Calculated properties

[PET-OMat-S (machine-learned potential)] SrHf2Pt2 (I4/mmm): mean atomic volume = 23.8 A^3/atom
[rMS-RPBEl] magnesium tantalate (No. 136), [110] axis strained uniaxially by +1.6%: mean atomic volume = 11.8 A^3/atom; vs expt.: unstrained MgTa2O6 (P42/mnm): volume 11.38 Å³/atom (diffraction)
[PET-OMat-S (machine-learned potential)] Zn2Cu (P4/nmm), -3.6% biaxial strain in the (001) plane: mean atomic volume = 13.7 A^3/atom
[DFT (r2SCAN)] Ga2Al2BP5 (No. 160), +1.5% isotropic strain within the (10-10) plane: mean atomic volume = 19.1 A^3/atom
[hybrid DFT (HSE06)] cubic dicalcium silicide: mean atomic volume = 30.8 A^3/atom
[DFT (r2SCAN)] Mg2BeHg3Te6 (No. 156): mean atomic volume = 32.8 A^3/atom
[MACE-MPA-0 (machine-learned potential)] ZrCuIn2 (No. 123): mean atomic volume = 19.8 A^3/atom
[DFT (r2SCAN)] InBN2 (No. 115): mean atomic volume = 10.0 A^3/atom
[DFT (LDA)] Cs2O (P42/mnm): mean atomic volume = 31.5 A^3/atom; vs expt.: Cs2O (R-3m): volume 33.10 Å³/atom (diffraction)
[DFT (r2SCAN)] CaSc2Au3 (No. 123): mean atomic volume = 20.7 A^3/atom
[rVV10] C2H2O4 (P21/c): mean atomic volume = 9.3 A^3/atom; vs expt.: volume 9.81 Å³/atom (298 K, diffraction)
[hybrid DFT (HSE06)] ZrAuAl (No. 194), [11-20] axis strained uniaxially by +3%: mean atomic volume = 18.5 A^3/atom